Simulation summary

formula & symmetry & system & method & remark & work function [eV] & expt. \\
\hline
PdSi & - & (001)-oriented film, ~12 Å thick, outermost Si replaced by Ge & DFT-PBEsol & - & 4.52 & - \\
BaIn$_{4}$ & - & (100)-oriented film, ~7 Å thick, outermost In replaced by Al & r²SCAN+rVV10 & - & 3.80 & - \\
bct In & - & (001) face, 14.0 Å thin film & DFT-PBEsol & - & 4.02 & In (tetragonal, I4/mmm): work function = 4.12 eV \\
CaC2-type LuC$_{2}$ & - & (100) face, 8.8 Å thin film & DFT (LDA) & - & 3.77 & - \\
Cu & - & (001)-oriented film, thickness ≈ 7 Å & DFT-PBE & - & 4.51 & - \\
TiAlAs & Fdd2 & (010) face, 4.4 Å thin film & r²SCAN+rVV10 & - & 4.00 & - \\
NbAl & P$\bar{6}$m2 & (11$\bar{2}$0) face, 8.8 Å thin film & DFT-PBEsol & - & 3.82 & - \\
orthorhombic WTe$_{2}$ & - & free-standing 2D crystal, 2-layer & DFT (LDA) & - & 4.66 & WTe2 (Pmn21): work function = 4.9 eV ((001) face, laser ARPES) \\
SrSnP & P4/nmm & (100) face, 8.6 Å thin film & DFT-r2SCAN & - & 3.34 & - \\
SiC & P6$_{3}$/mmc & (10$\bar{1}$0) face, 12.4 Å thin film & DFT-PBEsol & - & 5.99 & SiC (alpha, P63mc): work function = 4.6 eV (300 K) \\
pyrite-type NiS$_{2}$ & Pa$\bar{3}$ & (110) face, 7.8 Å thin film & DFT-r2SCAN & - & 5.21 & - \\
MoReS$_{4}$ & Cm & free-standing 2D crystal, 1-layer-thick film & r²SCAN+rVV10 & - & 4.65 & - \\
HfSTe & - & sheet & PW91 & doubtful & 4.76 & - \\
CaPd$_{2}$As$_{2}$ & I4/mmm & (100) face, 8.6 Å thin film & DFT-PBEsol & - & 4.19 & - \\
CoNiSe4 & P2/m & (110) surface, 11.6 Å film & DFT-PBEsol & - & 4.87 & - \\
CdI$_{2}$ & - & Cd-site Al ($\mathrm{Al_{Cd}}$) in a sheet, with 8.33% aluminum and +2.25% equibiaxial strain in the sheet plane & DFT-PBEsol & - & 3.99 & - \\